DFT results

HSE06 hybrid DFT predicts that Hf3N4 (Pnma) has a theoretical band gap of 1.9 eV. In the lab, Hf3N4 (cubic (c-Hf3N4), I-43d) shows a band gap of 1.8 eV. HSE06 hybrid DFT gives ordered Ge$_{1.5}$Si$_{1.5}$C$_{2}$ (No. 44) (remark: doubtful: it includes the strain energy of another functional's geometry) an energy of formation of 0.3 eV/atom. DFT (PBEsol) predicts that D03 Fe$_{3}$Ge (+1% equibiaxial strain in (110)) has a density of states within about 0.2 eV of the Fermi level of 0.771 states/eV per atom, a mean Fermi velocity of 2.756 10⁵ m/s, a spin polarisation near the Fermi level of -22.32 %, a largest spin moment on one atom of 2.533 μB and a mean in-plane stress, positive in tension of 3.866 GPa. In experiments on unstrained Fe3Ge (Pm-3m), the ordered moment is 2.2 μB (for Fe, magnetization and Mossbauer spectroscopy). rMS-RPBEl gives Au$_{2}$Cu (No. 65) a density of states within about 0.4 eV of the Fermi level of 0.284 states/eV per atom.